* MgCN2 (R-3m), at 300 K: r2SCAN meta-GGA lattice thermal conductivity along the a axis 29 W m-1 K-1, κph ∥ b 29 W m-1 K-1, c-axis phonon thermal conductivity kph 30 W m-1 K-1
* Ba6PdP2 (C2/m): r²SCAN+rVV10 E above hull 37 meV/atom, atomization energy per atom 3.58 eV atom⁻¹, DOS at the Fermi level 0.31 per eV per atom, γ_band 6.48 mJ/(mol K²), D_calc 3.84 g cm⁻³
* La2PtCu (P21/m): r2SCAN meta-GGA electric field gradient (EFG) Vzz at platinum nuclei 19.0 ×10²¹ V/m², ηQ(Pt) 0.26
* BaCrS3 (P6_3/mmc): r²SCAN + SOC mL(Cr) with spins along the c direction -0.016 μB
* La2Mg2Ni15 (R-3m): r²SCAN + SOC magneto-crystalline anisotropy energy density K_MCA 0.27 MJ/m³, MCA energy 0.028 meV per magnetic atom, μ₀H_K 2.7 T, dimensionless magnetic hardness (κ) 2.34, upper bound on (BH)_max 12 kJ/m³
* FeV2O4 (Fd-3m): HSE06+D3 (remark: D3 may have made this false) computed band gap Eg 2.1 eV
* HfMoMn4 (F-43m): r²SCAN + SOC magneto-crystalline anisotropy energy density K_MCA 0.93 MJ/m³, MCA energy 0.13 meV per magnetic atom
* CoRuRh2Ir4 (P2/m): r2SCAN meta-GGA ηQ(Co) 0.05, electric field gradient (EFG) Vzz at ruthenium nuclei -2.09 ×10²¹ V/m²
* Ta39Ti29Nb8B24 glass (at.%): r2SCAN meta-GGA (remark: a learned potential made the glass; the density missed its lab check) E 141.193 GPa, mean coordination by solid-angle shells 11.860, mean bond length by solid-angle shells 2.799 Å
* theta-Al2O3 (C2/m), O vacancy defect paired with Al-site Hf: PBE0 E_bind for (Hf(Al)-Vac(O))^• from Hf(Al)^• + Vac(O)^× (positive = bound) 0.01 eV, E_bind for (Hf(Al)-Vac(O))^× from Hf(Al)^× + Vac(O)^× (positive = bound) 1.16 eV, E_bind for (Hf(Al)-Vac(O))′ from Hf(Al)′ + Vac(O)^× (positive = bound) 1.32 eV
* ScSe2 (C2/m): HSE06 + SOC S (undoped, third-best conducting axis, 900 K) -31 uV/K
* Rb6Co3Cl14 (P1): r²SCAN+U+rVV10 computed direct gap Eg^dir 0.66 eV
* Ba2GaNbO6 (Fm-3m), Nb-site W: HSE06 hybrid DFT (+1/0) thermodynamic transition level above the valence band edge 3.67 eV, (+1/0) thermodynamic transition level below the conduction band edge 1.14 eV, (0/−1) thermodynamic transition level above the valence band edge 4.16 eV, (0/−1) thermodynamic transition level below the conduction band edge 0.65 eV
* TlLuTe2 (R-3m), Te vacancy defect: DD-RSH-CAM (remark: further charges may be stable) (+2/+1) thermodynamic transition level above the valence band edge 0.07 eV, (+2/+1) thermodynamic transition level below the conduction band edge 0.92 eV, (+1/0) thermodynamic transition level above the valence band edge 0.32 eV, (+1/0) thermodynamic transition level below the conduction band edge 0.68 eV
* V2Ni3Rh3 (Pmmm): r2SCAN meta-GGA Curie point Tc 191 K, magnetic transition temperature (MFA) 216 K, θCW 216 K, magnon bandwidth W 264 meV
* AgAuTe (C2/m), 197Au Mössbauer spectrum: r²SCAN+rVV10 ΔEQ(Au) -3.48 mm/s, electric field gradient (EFG) Vzz at gold nuclei -32.3 ×10²¹ V/m², ηQ(Au) 0.30
* Sc4Co2Pd (R-3m): r²SCAN + SOC μ_orb of Co (spins ∥ a) 0.038 μB, m_orb(Co) for M ∥ [0.50 1 0.20] 0.038 μB
* Fr2N2Br (C2/m): HSE06 hybrid DFT computed band gap Eg 1.3 eV
* Ni2RhIr (Pmm2), 193Ir Mössbauer spectrum: r2SCAN meta-GGA ΔEQ(Ir) 1.00 mm/s, electric field gradient (EFG) Vzz at iridium nuclei 6.03 ×10²¹ V/m², ηQ(Ir) 0.66
* amorphous Sb21Se69S10 (at.%): r²SCAN with HSE06's shift computed band gap energy by the Tauc method 1.455 eV, n at 1550 nm 2.804
* NdSbO4 (P2_1/c): r2SCAN meta-GGA valence-band Fröhlich constant 6.41
* SrCa2Zn (Cmcm): r2SCAN meta-GGA electric field gradient (EFG) Vzz at strontium nuclei -2.60 ×10²¹ V/m², ηQ(Sr) 0.68, Sr quadrupolar coupling constant CQ (absolute value) 19.2 MHz, position of the highest-frequency peak in the strontium NQR spectrum 3.08 MHz, electric field gradient (EFG) Vzz at calcium nuclei -0.93 ×10²¹ V/m², ηQ(Ca) 0.68
* ThCr2Ge2 (I4/mmm): r²SCAN + SOC magneto-crystalline anisotropy energy density K_MCA 0.27 MJ/m³, MCA energy 0.079 meV per magnetic atom
* CaB5O7F3 (Cmc2_1), calculated at 600 K: r2SCAN meta-GGA four-phonon percentage of the total scattering rate of heat-carrying phonons 10, percentage of κ_lat carried by phonon coherences 40
* ordered MgTe0.5S0.5 (P3m1), Mg-site Mn, 1b site (1/3, 2/3, 0.44), under the growth conditions most favorable for the defect: r²SCAN+rVV10 with HSE06 band edges E_form (EF at midgap) 0.05 eV
* FeAgZn6 (P4/mmm): r²SCAN + SOC mL(Fe) with spins along the c direction 0.058 μB, μ_orb of Fe (spins ∥ a) 0.058 μB
* BaCu2GeS4 (P3_121), r2SCAN-optimized structure: G0W0 and the Wannier-Mott model, for the lowest exciton, which may be dark or indirect (remark: with the binding by the Wannier–Mott model) computed Eg,opt 2.37 eV [measured: band gap 2.49 eV (UV-vis diffuse reflectance)]
* Y3Mg3PdGa2 (P-62m), neutral Mg vacancy defect, Mg-rich regime: r2SCAN meta-GGA defect formation energy (no ionic relaxation) 2.07 eV
* VNi3Pt (Cm): r²SCAN + SOC magneto-crystalline anisotropy energy density K_MCA 0.24 MJ/m³, MCA energy 0.022 meV per magnetic atom, μ₀H_K 2.9 T, dimensionless magnetic hardness (κ) 2.60, upper bound on (BH)_max 9 kJ/m³
* Ra4GdIr3O12 (R-3m): HSE06 hybrid DFT computed band gap Eg 1.1 eV
* DyMn4Al8 (I4/mmm): r2SCAN meta-GGA (remark: With all its spins parallel, the crystal lies 23 meV per spin above this order in r2SCAN, which is far less than in the model. So its spins don't follow the model, and none of these values can be relied on) antiferromagnetic ordering temperature in the absence of 4f moments 709 K, lowest spin-wave speed c_min 53 km/s
* PdPt3Sb8 (R-3): r2SCAN meta-GGA electric field gradient (EFG) Vzz at platinum nuclei -6.59 ×10²¹ V/m², ηQ(Pt) 0.24